SevenNet-l3i5 (machine-learned potential) run on AgAl₃ (space group C2/m), +1.6% equibiaxial strain in (001) finished: E_strained − E_unstrained = 1.353 meV per atom, avg. in-plane stress (+ = tension) = 0.793 GPa
PBE+U+D3(BJ)-ATM run on BaSc2ZrO6 (space group R32) finished: average electron effective mass = 0.70 mₑ
PBE0@PBE run on MgCdZn₂Si₂O₈ (space group C2), -1.5% biaxial strain in (010), no Poisson relaxation finished: computed VBM–CBM gap = 5.30 eV
DFT-r2SCAN run on hcp Cu (space group P63/mmc) finished: mean atomic volume = 11.6 Å3/atom [measured: Cu (Fm-3m): volume 11.60 Å³/atom (diffraction)]
rigid-ion Morse (force field) run on SnGeSi₂O₈ (space group C2), -2% equibiaxial strain in (010) finished: mean atomic volume = 18.6 Å3/atom
DFT (LDA) run on B2 LiF finished: formation enthalpy = -2.86 eV atom⁻¹ [measured: LiF (Fm-3m): formation enthalpy -3.1563 eV/atom (298 K)]
revTPSS run on yavapaiite-type BaMoP₂O₈, uniaxially strained by +2% along [001] finished: largest on-site spin moment = 1.689 Bohr magnetons [measured: BaMoP2O8 (C2/m): ordered moment 1.42 μB (for Mo, with a calculated covalent form factor, at 1.5 K, by neutron diffraction, on a powder)]
DFT-r2SCAN run on bct Sn (space group I4/mmm) finished: elastic stiffness coefficient c44 = 19.43 GPa
DFT-PBEsol run on Ru₂CoNiSi₈ (space group Cm), uniaxially strained by +2% along [010] finished: N(E) within ~0.4 eV of EF = 0.315 states/eV per atom, E_strained − E_unstrained = 2.586 meV per atom, applied uniaxial stress (σ > 0 for tension) = 3.124 GPa
DFT-PBE run on YTaO₄ (space group Cmmm), at p = 7.5 GPa finished: mean atomic volume = 13.0 Å3/atom [measured: YTaO4 (P2/c) at ambient pressure: volume 12.25 Å³/atom (diffraction)]
DFT-PBE run on tetragonal La2CoO4 (space group I4/mmm), no spin finished: computed VBM–CBM gap = 0.00 eV
DFT-r2SCAN run on LaRu2P2 (space group I4/mmm), +1.2% biaxial strain in the (110) plane finished: N(E) within ~0.2 eV of EF = 0.528 states/eV per atom, E_strained − E_unstrained = 4.294 meV per atom, avg. in-plane stress (+ = tension) = 3.178 GPa
DFT-PBE run on CuH2AsO4 (space group Pna21), -1.5% uniaxial strain along [010], other dimensions held (remark: doubtful: the gap is so narrow that the bands may be inverted) finished: average electron effective mass = 0.53 mₑ
DFT-HSE06 run on orthorhombic CrVO₄, uniaxially strained by -0.5% along [001] finished: magnetic moment = 0.50 μB per atom
PET-OMAD-S (machine-learned potential) run on Si (space group Ia3̄) finished: mean atomic volume = 18.0 Å3/atom [measured: volume 18.26 Å³/atom (diffraction)]
DFT-PBE run on Li4Ag2ZnGe (space group R3m), +1.5% uniaxial strain along [0001] finished: N(E) within ~0.2 eV of EF = 0.265 states/eV per atom
DFT-r2SCAN run on Sc₂LuAlO₆ (space group P6̄m2), at p = 6 GPa finished: relative volume change = -3.104 %
DFT-r2SCAN run on TiW (space group Cmmm) finished: frequency of the lowest Γ-point optical mode (negative values denote imaginary frequencies) = 148.7 1/cm
PET-MAD-S 1.6 (machine-learned potential) run on 4H-SiC (space group P6₃mc) (remark: doubtful: it includes the strain energy of another functional's geometry) finished: relative energy E_rel (reference: R3̄m structure) = -859.5 meV per atom
revPBE run on tetragonal BaFe2As2 (space group I4/mmm), -1.5% biaxial strain in the (001) plane, other dimensions held (remark: doubtful) finished: N(E) within ~0.2 eV of EF = 0.693 states/eV per atom
SevenNet-0+D3(BJ) (machine-learned potential) run on AsI₃ (space group R3̄), at p = 4 GPa finished: frequency of the lowest Γ-point optical mode (negative values denote imaginary frequencies) = 43.55 1/cm
vdW-DF run on K2PtH6 (space group Fm-3m) finished: Voigt–Reuss–Hill shear modulus = 9.53 GPa, Hill-averaged Young's modulus = 24.14 GPa, elastic stiffness coefficient c11 = 29.11 GPa, elastic stiffness coefficient c12 = 11.29 GPa, elastic stiffness coefficient c44 = 9.97 GPa
DFT-r2SCAN run on Ti4MoAl3 (space group Cm), -3% biaxial strain in the (100) plane finished: computed VBM–CBM gap = 0.00 eV
PET-MAD-S 1.6 (machine-learned potential) run on CsCl-type BeNi, +0.8% equibiaxial strain in (001) finished: mean atomic volume = 8.7 Å3/atom